Computed values

compound; symmetry; case; theory; net magnetization [μB per atom]; observed
MnNi2Cl6; C2/m, no. 12; atomically thin sheet, 2L; rev-vdW-DF2; 1.00; -
Mo8MnCoPt2Ni4; I4/mmm, no. 139; -; PBEsol; 0.08; -
ordered TiAl0.5Ga0.5O3; R3, no. 146; -; PBE+U; 0.20; -
CoPtNi; -; (001) film, about 13 Å thick ({0001} on the underlying hexagonal axes), with Au for the outermost Pt; PBEsol; 0.90; -
vanadium(III) oxide bromide; Pmmn, no. 59; atomically thin sheet, 2L; PBE+D3(BJ); 0.67; -
(100) ordered FeSe0.5Te0.5 surface; Pmmn, no. 59; 3.9 Å thick; PBEsol; 0.53; -
CdHfRe2Fe2; Pm, no. 6; -; AM05; 0.42; -
cobalt metal; -; (110)-oriented film, ≈8 Å thick, Co → Ni substitution at the outermost Co sites; PBE; 1.37; -
TiCo2Mn; Fm-3m, no. 225; -; RPBE; 1.21; -
CoPd2Ni3; Amm2, no. 38; -; WC; 0.77; -
Mn3Pd2Au; Cmmm, no. 65; -; PBEsol; 2.10; -
KMnFeAs2; Cmme, no. 67; -; PBEsol; 0.54; -
LiFe6Si4; R-3m; -; PW91; 0.81; -
Ni3Fe; I4/mmm; -; PBE; 1.14; Ni3Fe (Pm-3m): saturation moment per atom = 1.183 μB (magnetic induction)
CaNiPI; R3m, no. 160; atomically thin sheet, 2L; PBE+D3(BJ); 0.11; -
praseodymium oxyselenide; P-3m1, no. 164; -; optB88-vdW+U; 0.80; -